Computed values

formula & symmetry & system & theory & calculated lowest direct band-gap energy E$_{dir}$ [eV] & measured \\
\hline
cubic double perovskite barium magnesium tungstate & - & - & r²SCAN & 3.369 & - \\
silicon & - & at 3 gigapascals & GGA-PBEsol & 2.528 & Si (Fd-3m) at ambient pressure: smallest direct gap = 3.37 eV (298 K) \\
rock-salt SrSe & Fm-3m & +4.5% shear strain between [001] and [110] & HSE06@PBE & 3.611 & unstrained SrSe (Fm-3m): smallest direct gap = 4.47 eV (single crystal, optical spectra) \\
boron phosphide & F$\bar{4}$3m & at the lattice parameters of BAs & GW (G0W0 from PBE) & 4.130 & BP (F-43m): smallest direct gap = 4.25 eV (film, photo- and electroreflectance) \\